Computed values

HfZrSi2O8 in I-4m2 was studied in DFT-PBEsol, where its calculated band gap equals 4.78 eV. T2-MgAl2C2 was studied in DFT-PBEsol, where its calculated band gap equals 1.66 eV. Ag2LiScCl6 in Fm-3m (at 3 GPa) was studied in DFT-HSE06, where its calculated band gap equals 3.08 eV. MgZn3O4 in P3m1 (-0.8% biaxial strain in the (0001) plane) was studied in GW (G0W0 from PBEsol), where its calculated band gap equals 2.55 eV. Experimentally, Mg0.25Zn0.75O (alloy, wurtzite, P63mc) has a band gap of 3.8 eV (film, 300 K, optical absorption). Within revPBE, Sr2OCl2 in Cmmm, orthorhombic (at 6 GPa) is found to have a calculated band gap of 3.33 eV. SiGe in Imm2, orthorhombic was studied in DFT-HSE06, where its calculated band gap equals 1.06 eV. Experiment gives Si0.5Ge0.5 (alloy, amorphous) an optical gap of 1.45 eV (film, hydrogenated a-Si,Ge:H, about 50 at.% Ge, glow discharge, Tauc plot). B3Sb2As in Imm2 (+0.75% biaxial strain in the (001) plane) was studied in TASK, where its calculated band gap equals 0.96 eV. Ta2NbV3N6 in P-6, hexagonal was studied in DFT-r2SCAN, where its calculated band gap equals 0.00 eV.